DFT results

PdH [No. 160]; r2SCAN; density 9.72 g/cm³; energy above competing phases 37 meV/atom; cohesive energy 3.29 eV/atom; states at Fermi level 0.23 per eV per atom; vs observed: PdH (Fm-3m): cohesive energy 3.29 eV per atom
CdGeTe2 [P3m1]; MPB, on r2SCAN+rVV10 with the gap of HSE06; least pitch of two waveguides at 1550 nm 837 nm
8H-SiC [No. 186]; r2SCAN; formation energy -0.3 eV per atom; vs observed: SiC (F-43m): formation enthalpy -73.1 kJ/mol (give or take 0.033, at 298 K)
K6Ca4Mn10Sn3Sb7(0 0 1) surface [No. 99]; PBEsol; surface energy 0.1 J/m²
(SF3)(BF4) [No. 198], spin-paired calculation; r2SCAN+rVV10; formation energy -2.4 eV per atom; vs observed: (SF3)(BF4) (phase not stated): formation enthalpy -2025 kJ/mol (298 K)
Fe12GaSi3 [No. 166]; r2SCAN; largest atomic moment 2.66 μB; magnetisation 1.75 T; size of the spin polarisation at Fermi level 45 %; lead of parallel spins over the best other order 60 meV per magnetic atom
WRe2 [No. 194]; optB86b-vdW; magnetic moment 0.0 μB per atom
MgBe2H6 [P-31m], temperature: 300; r2SCAN; lattice thermal conductivity in its best direction at 300 K by the Boltzmann equation in r2SCAN 18.99 W/(m K); mean lattice thermal conductivity with one isotope of each element at 300 K by the Boltzmann equation in r2SCAN 17.05 W/(m K); share of the heat-carrying phonons' scattering that is by four-phonon collisions at 300 K by the Boltzmann equation in r2SCAN 7.2 %; free path beyond which half of the heat is carried at 300 K by the Boltzmann equation in r2SCAN 72.2 nm; lattice thermal conductivity along a at 300 K by the Boltzmann equation in r2SCAN 14.98 W/(m K); lattice thermal conductivity along b at 300 K by the Boltzmann equation in r2SCAN 14.98 W/(m K)